Task: estimate the BLYP result for tetragonal FeCo3PtNi3 in P4mm (+2% uniaxial strain along [001]).
Answer: N(E) within ~0.2 eV of EF 1.047 states/eV per atom, DOS spin polarization near EF -66.11 % and largest atomic spin magnetic moment 2.742 μ_B

Task: estimate the RPBE result for trigonal SrSi2 (strontium disilicide) in P-3m1 (on the lattice of CaSi2).
Answer: N(E) within ~0.2 eV of EF 0.212 states/eV per atom and mean Fermi velocity ⟨vF⟩ 6.215 10⁵ m/s

Q: What does rev-vdW-DF2 give for monoclinic SnReS4 in P2/m (on the lattice of SnReSe4)?
A: The N(E) within ~0.2 eV of EF is 0.600 states/eV per atom, the DOS spin polarization near EF is 35.94 % and the largest atomic spin magnetic moment is 0.815 μ_B.

Q: What does DFT (LDA) give for monoclinic RuCo4Ni2 in Cm (+1.6% biaxial strain in the (010) plane)?
A: The N(E) within ~0.2 eV of EF is 1.401 states/eV per atom, the DOS spin polarization near EF is -24.31 % and the largest atomic spin magnetic moment is 1.475 μ_B.

Q: What does rev-vdW-DF2 give for alpha-tin in Fd-3m?
A: The N(E) within ~0.2 eV of EF is 0.089 states/eV per atom, the modulus of rigidity (Hill average) is 19.42 GPa, the Young's modulus (Voigt–Reuss–Hill average) is 48.78 GPa, the elastic stiffness c11 is 51.74 GPa, the elastic stiffness c12 is 24.10 GPa and the elastic stiffness c44 is 24.39 GPa.
Measurements on Sn (Fd-3m) find a C11 of 69 GPa (cubic, single crystal), a C12 of 29 GPa (diamond) and a C44 of 36.2 GPa (gray tin, 300 K). Measurements on Sn (I41/amd) find a shear modulus of 20.8 GPa (polycrystal, rolled) and a Young's modulus of 44.3 GPa (298 K, commercially pure).

Q: What does DFT-PBEsol give for CuZn in Pm-3m (on the lattice of AgZn)?
A: The N(E) within ~0.2 eV of EF is 0.278 states/eV per atom and the mean Fermi velocity ⟨vF⟩ is 13.11 10⁵ m/s.

Task: estimate the DFT-PBE result for monoclinic Fe3Li3Se4 in Cm (remark: not the ground state).
Answer: N(E) within ~0.2 eV of EF 0.799 states/eV per atom, DOS spin polarization near EF -76.31 % and largest atomic spin magnetic moment 3.133 μ_B

Q: What does WC give for orthorhombic HfZrW2Mo2 in Imm2 (at 9 GPa)?
A: The N(E) within ~0.2 eV of EF is 0.477 states/eV per atom.

Q: What does DFT (LDA) give for hexagonal NiAg in P6_3/mmc (remark: doubtful)?
A: The N(E) within ~0.2 eV of EF is 0.976 states/eV per atom and the DOS spin polarization near EF is -19.49 %.

Task: estimate the DFT-PBE result for cubic Cu3AsS4 in P-43m (on the lattice of Cu3TaS4) (remark: doubtful).
Answer: N(E) within ~0.2 eV of EF 0.632 states/eV per atom

Q: What does AM05 give for hexagonal TaCrN2 in P-6m2 (at 6 GPa)?
A: The N(E) within ~0.2 eV of EF is 0.652 states/eV per atom, the mean Fermi velocity ⟨vF⟩ is 2.193 10⁵ m/s, the DOS spin polarization near EF is 51.60 % and the largest atomic spin magnetic moment is 0.676 μ_B.

Q: What does DFT-PBE give for rhombohedral Ni3Fe in R-3m (-1% biaxial strain in the (0001) plane)?
A: The N(E) within ~0.2 eV of EF is 1.181 states/eV per atom, the mean Fermi velocity ⟨vF⟩ is 2.783 10⁵ m/s, the DOS spin polarization near EF is -61.51 % and the largest atomic spin magnetic moment is 2.371 μ_B.
Experiment gives unstrained Ni3Fe (Pm-3m) an ordered moment of 3 μB (for Fe, ordered alloy, approximate value, neutron scattering).

Task: estimate the WC result for cubic Cu2AgSn in Fm-3m (+2.25% biaxial strain in the (001) plane).
Answer: N(E) within ~0.2 eV of EF 0.230 states/eV per atom, mean Fermi velocity ⟨vF⟩ 11.52 10⁵ m/s, total energy per atom referenced to zero strain 1.702 meV/atom and ⟨σ∥⟩ (tension positive) 0.618 GPa

Task: estimate the DFT (LDA) result for trigonal AuCuSn2 in P-3m1 (+0.75% uniaxial strain along [1-100]) (remark: doubtful: the k-mesh, or the interpolation on it, may be too coarse).
Answer: N(E) within ~0.2 eV of EF 0.342 states/eV per atom and mean Fermi velocity ⟨vF⟩ 10.92 10⁵ m/s

Task: estimate the DFT-PBE result for monoclinic Hf3NbN4 in C2/m (+2.4% biaxial strain in the (010) plane).
Answer: N(E) within ~0.2 eV of EF 0.323 states/eV per atom, total energy per atom referenced to zero strain 20.16 meV/atom and ⟨σ∥⟩ (tension positive) 11.08 GPa

Task: estimate the DFT (LDA) result for tetragonal Nd2CuO4 (neodymium cuprate) in I4/mmm (+1.5% biaxial strain in the (001) plane).
Answer: N(E) within ~0.2 eV of EF 3.052 states/eV per atom, DOS spin polarization near EF 97.46 % and largest atomic spin magnetic moment 2.839 μ_B
As measured, Nd2CuO4 (I4/mmm) has an ordered moment of 1.3 μB (for Nd, roughly, at 0.4 K, by neutron scattering, on a single crystal).